Q: What does r2SCAN give for TaSi2C3 in P3m1?
A: The mean density of states in a window of roughly ±0.2 eV centred on EF is 0.346 states/eV per atom.

Task: estimate the r2SCAN result for cubic LaAg₅ in F4̄3m.
Answer: mean density of states in a window of roughly ±0.2 eV centred on EF 0.547 states/eV per atom and orientation-averaged ρλ product 33.07 10⁻¹⁶ Ω m²

Task: estimate the PBEsol result for tetragonal BaMgSb in I4/mmm.
Answer: mean density of states in a window of roughly ±0.2 eV centred on EF 0.219 states/eV per atom, GH 23.36 GPa, polycrystalline Young's modulus (Hill) 57.32 GPa, C11 65.41 GPa, C12 32.81 GPa and C13 12.45 GPa

Task: estimate the GAM result for tetragonal Pd₅AgSe in P4/mmm (remark: doubtful).
Answer: mean density of states in a window of roughly ±0.2 eV centred on EF 0.517 states/eV per atom

Task: estimate the WC result for tetragonal LaNiCuSi₂ in I4̄m2 (in the unit cell of ZrNiCuSi₂).
Answer: mean density of states in a window of roughly ±0.2 eV centred on EF 0.575 states/eV per atom

Task: estimate the TM result for Ru5TiSi4 in P4/mmm.
Answer: mean density of states in a window of roughly ±0.2 eV centred on EF 0.220 states/eV per atom

Task: estimate the HSE06 result for orthorhombic Sc₃Mo in Immm.
Answer: mean density of states in a window of roughly ±0.2 eV centred on EF 0.734 states/eV per atom and average Fermi velocity 2.702 10⁵ m/s

Q: What does PBEsol give for TiNb2Mn3 in P4/mmm?
A: The mean density of states in a window of roughly ±0.2 eV centred on EF is 0.724 states/eV per atom, the spin polarisation near the Fermi level is -11.48 % and the largest atomic spin magnetic moment is 0.148 μB.

Task: estimate the r2SCAN+SOC result for tetragonal Pd₃Zn in I4/mmm.
Answer: mean density of states in a window of roughly ±0.2 eV centred on EF 0.703 states/eV per atom and average Fermi velocity 2.882 10⁵ m/s

Task: estimate the WC result for hexagonal chromium(III) nitride in P6̄m2.
Answer: mean density of states in a window of roughly ±0.2 eV centred on EF 0.669 states/eV per atom and average Fermi velocity 3.481 10⁵ m/s

Task: estimate the v2-sregTM result for Sc2SiTe in R-3m (+1% biaxial strain in the (10-10) plane).
Answer: mean density of states in a window of roughly ±0.2 eV centred on EF 0.185 states/eV per atom and average Fermi velocity 5.373 10⁵ m/s

Task: estimate the r2SCAN result for Rh in R-3m.
Answer: mean density of states in a window of roughly ±0.2 eV centred on EF 1.475 states/eV per atom, average Fermi velocity 4.118 10⁵ m/s, direction-averaged Drude plasma frequency 8.106 eV, unscreened plasma energy in the basal plane 8.237 eV, Drude plasma energy ħω_p along the c axis 7.839 eV and orientation-averaged ρλ product 4.119 10⁻¹⁶ Ω m²
Measurements on Rh (Fm-3m) find a plasma energy of 4.16 eV (from infrared Drude fit, optical) and a product of resistivity and mean free path of 4.5 10⁻¹⁶ Ω m² (film, by Fuchs' model, Fuchs-Sondheimer fit of resistivity against thickness).

Q: What does PBEsol give for LaAuAl in C2/m?
A: The mean density of states in a window of roughly ±0.2 eV centred on EF is 0.581 states/eV per atom, the GH is 20.45 GPa, the polycrystalline Young's modulus (Hill) is 54.69 GPa, the direction-averaged Drude plasma frequency is 3.225 eV, the orientation-averaged ρλ product is 21.72 10⁻¹⁶ Ω m² and the Poisson's ratio from the Hill-averaged bulk and shear moduli is 0.337.

Q: What does r2SCAN+rVV10 give for orthorhombic TaRuAgCu in Pmmm?
A: The mean density of states in a window of roughly ±0.2 eV centred on EF is 0.703 states/eV per atom and the average Fermi velocity is 3.428 10⁵ m/s.

Q: What does HSE06 give for Ti3Mo2Pt in P4/mmm (at 4 GPa)?
A: The mean density of states in a window of roughly ±0.2 eV centred on EF is 0.801 states/eV per atom.

Q: What does LDA give for trigonal Zr₂S₂SeTe in P3m1 ((0001) in-plane biaxial strain of +1%)?
A: The mean density of states in a window of roughly ±0.2 eV centred on EF is 0.264 states/eV per atom, the elastic strain energy is 2.039 meV/atom and the average in-plane stress (σxx + σyy)/2 (tensile > 0) is 1.416 GPa.

Task: estimate the LAK result for In4AlN4Sb in R3m (remark: doubtful).
Answer: mean density of states in a window of roughly ±0.2 eV centred on EF 0.158 states/eV per atom

Q: What does BEEF-vdW give for Hf2SnAs3 in P-4m2 (on the lattice of Hf2GeAs3)?
A: The mean density of states in a window of roughly ±0.2 eV centred on EF is 0.279 states/eV per atom.

Task: estimate the PBEsol result for antiperovskite La3InO in Pm-3m (+2.25% uniaxial strain along [110]).
Answer: mean density of states in a window of roughly ±0.2 eV centred on EF 0.626 states/eV per atom, elastic strain energy 3.878 meV/atom and axial stress under uniaxial loading (tensile positive) 2.120 GPa

Task: estimate the LDA result for La2Ge2Se in R-3m (at 4 GPa).
Answer: mean density of states in a window of roughly ±0.2 eV centred on EF 0.342 states/eV per atom

Q: What does HSEsol give for orthorhombic NbGa in Cmcm ((010) in-plane biaxial strain of -0.5%) (remark: doubtful: the average over energy may be far from the value at the Fermi level itself, and can even change the other way)?
A: The mean density of states in a window of roughly ±0.2 eV centred on EF is 0.186 states/eV per atom.

Q: What does LDA give for tetragonal TaNb₇ in P4/mmm (in the unit cell of TaW₇)?
A: The mean density of states in a window of roughly ±0.2 eV centred on EF is 1.359 states/eV per atom.

Task: estimate the PBEsol result for orthorhombic AuSn in Fddd.
Answer: mean density of states in a window of roughly ±0.2 eV centred on EF 0.481 states/eV per atom and energy relative to the P63/mmc phase 40.96 meV/atom

Q: What does r2SCAN give for tetragonal Re₂CoZn in P4mm?
A: The mean density of states in a window of roughly ±0.2 eV centred on EF is 0.595 states/eV per atom, the average Fermi velocity is 3.263 10⁵ m/s, the spin polarisation near the Fermi level is 21.23 % and the largest atomic spin magnetic moment is 1.599 μB.